Simulation summary

Compound & Symmetry & System & Functional & Cell volume per atom [A^3/atom] & observed \\
\hline
monoclinic CdP2Sb2Zn & Pm & 1:1 superlattice & hybrid DFT (HSE06) & 22 & - \\
hexagonal CHfNbS & P-6m2 & - & DFT-PBEsol & 14 & - \\
B2AsP & Pmc21 & - & hybrid DFT (HSE06) & 13 & - \\
TaPd5 & C2/m & - & PET-OMAD-S (machine-learned potential) & 15 & - \\
hexagonal GaTiZn & P63/mmc & - & DFT (LDA) & 14 & - \\
tetragonal antimony (Sb) & I41/amd & - & DFT (LDA) & 28 & Sb (R-3m): volume = 30.20 Å³/atom (diffraction) \\
orthorhombic HfS8VW2 & Pmm2 & 1:1 superlattice & r²SCAN+D3(BJ) & 19 & - \\
orthorhombic AlRuTi & Pmmm & 1:1 superlattice & MACE-MPA-0 (machine-learned potential) & 15 & - \\
orthorhombic BeCdMgSSe2 & Pmn21 & 2:2 superlattice & hybrid DFT (HSE06) & 23 & - \\
tetragonal Cd2GeN4Si & I-4 & 1:1 superlattice & hybrid DFT (HSE06) & 12 & - \\
trigonal AgTe2Y & P-3m1 & - & DFT (r2SCAN) & 29 & - \\
orthorhombic Au3Sn & Imm2 & - & DFT (r2SCAN) & 20 & - \\
tetragonal Cu2MgSnTe4 & P-42m & - & DFT-PBEsol & 29 & - \\
orthorhombic AlCo2YZr & Imm2 & - & DFT (r2SCAN) & 17 & - \\
monoclinic CuNiPdTa & P21/m & 1:1 superlattice & DFT (r2SCAN) & 14 & - \\
tetragonal CaGa7MgSr & P-4m2 & 2:2 superlattice & DFT-PBEsol & 21 & - \\